According to AM05, AgBi₂ (space group R3̄m, No. 166) has a formation energy of 0.15 eV per atom.

At the r2SCAN+D3(BJ) level, Al₈N₅P₃ (space group P3m1, No. 156) shows a formation energy of -0.52 eV per atom.

According to rev-vdW-DF2, SnZrSe₄ (space group P3̄m1, No. 164) has a formation energy of -0.85 eV per atom.

According to LAK, Sc2InAl3Mg3O12 (space group Cm) (remark: doubtful: it includes the strain energy of another functional's geometry) has a formation energy of -3.20 eV per atom.

According to r²SCAN, FeTaO₄ (iron(III) tantalate) (space group Cmm2, No. 35) (remark: not the ground state) has a formation energy of -2.49 eV per atom.

According to WC, Zn3S2Te (space group I-4m2) has a formation energy of -0.59 eV per atom.

At the GGA-PBEsol level, SnSi₂ (space group P3̄m1, No. 164) shows a formation energy of 0.18 eV per atom.

According to GGA-PBE, In2Au3Sn2 (space group C2/m) has a formation energy of -0.13 eV per atom.

According to LDA, InSb₃Se₄Te₂ (space group R3m, No. 160) (remark: doubtful: it includes the strain energy of another functional's geometry) has a formation energy of -0.30 eV per atom.

According to GGA-PBE, HfTa₂C₃ (space group I4/mmm, No. 139) has a formation energy of -0.78 eV per atom.

At the RPBE level, TiMoN₂ (space group P4/mmm, No. 123) shows a formation energy of -0.94 eV per atom.

At the MACE-MPA-0 (machine-learned potential) level, WNbS₃Te (space group P6̄m2, No. 187) (remark: doubtful: it includes the strain energy of another functional's geometry) shows a formation energy of -0.67 eV per atom.

At the GGA-PBE level, Al₂NP (space group P3m1, No. 156) shows a formation energy of -0.72 eV per atom.

According to SevenNet-l3i5+D3(BJ) (machine-learned potential), LiTaO₃ (lithium tantalate) (space group Pnma, No. 62) has a formation energy of -2.66 eV per atom. When LiTaO3 (rhombohedral, R3c) is measured, the formation enthalpy is -1416 kJ/mol (powder, 298 K, oxide melt solution calorimetry with thermochemical cycle).

According to SevenNet-l3i5 (machine-learned potential), Ce2SnO6 (space group P-3m1) has a formation energy of -2.73 eV per atom.

At the GGA-PBE level, Na₂NdCrSb₂ (space group C2/m, No. 12) shows a formation energy of -0.30 eV per atom.